First-principles data

PET-OMat-S (machine-learned potential) predicts that BaMg (P4/mmm) has a V/N of 41.9 A^3/atom.
DFT-PBEsol gives Zr2Nb2Pd (I4/mmm) a V/N of 18.5 A^3/atom.
vdW-DF3-opt1 gives Cs2AgPbCl6 (Fm-3m) a V/N of 29.7 A^3/atom.
DFT-r2SCAN predicts that In4GaTe5 (Immm) has a V/N of 29.3 A^3/atom.
HSE06+D3(BJ) gives Li2IrI3Br3 (P1) a V/N of 26.0 A^3/atom.
PET-OMat-S (machine-learned potential) predicts that Mg5Rh4Ga2 (P-1) has a V/N of 16.5 A^3/atom.
SevenNet-0 (machine-learned potential) gives Ta2NbRu (Fm-3m) a V/N of 16.9 A^3/atom.
MS0 predicts that TaNbPt4Al10 (Cmmm) has a V/N of 15.1 A^3/atom.
DFT-PBEsol predicts that SnHgS2 (R-3m) has a V/N of 24.8 A^3/atom.
PET-OMAD-S (machine-learned potential) gives PtAu2 (P-3m1) a V/N of 16.2 A^3/atom.
MACE-MPA-0 (machine-learned potential) gives CaTaNi6 (P4/mmm) a V/N of 13.3 A^3/atom.
DFT-r2SCAN predicts that Hf2Rh2In (P4/mbm) has a V/N of 18.4 A^3/atom.
Stillinger-Weber (force field) predicts that ordered Hg0.6Zn0.4Te (R3m) has a V/N of 31.4 A^3/atom.
PET-MAD-S 1.6 (machine-learned potential) gives Cs3K2AuAs2 (R-3m) a V/N of 36.2 A^3/atom.
rev-vdW-DF2 predicts that SrGe2As2 (R-3m) has a V/N of 24.2 A^3/atom.
CHGNet 0.3.0 (machine-learned potential) predicts that LuBiO4 (I41/a) has a V/N of 13.1 A^3/atom.
PET-MAD-S 1.6 (machine-learned potential) predicts that TaTi4Nb4 (Fmm2) has a V/N of 17.7 A^3/atom.
MACE-MPA-0 (machine-learned potential) predicts that Ge4Se7O (P1) has a V/N of 27.3 A^3/atom.
MACE-MPA-0 (machine-learned potential) gives Fe2Al (I41/amd) a V/N of 12.0 A^3/atom.
rev-vdW-DF2 predicts that ZnWS4 (C2/c) has a V/N of 21.8 A^3/atom.
MACE-MPA-0 (machine-learned potential) predicts that ordered Mo0.25W0.75Au2 (Imm2) has a V/N of 16.7 A^3/atom.
DFT-HSE06 predicts that VCd3Ga3 (R-3m) has a V/N of 18.9 A^3/atom.
DFT-r2SCAN gives CsZnInCl6 (P312) a V/N of 32.0 A^3/atom.
In experiments on ScGa (Cmcm), the volume is 19.98 Å³/atom (diffraction). r2SCAN+SOC gives ScGa (Cmcm) a V/N of 19.9 A^3/atom.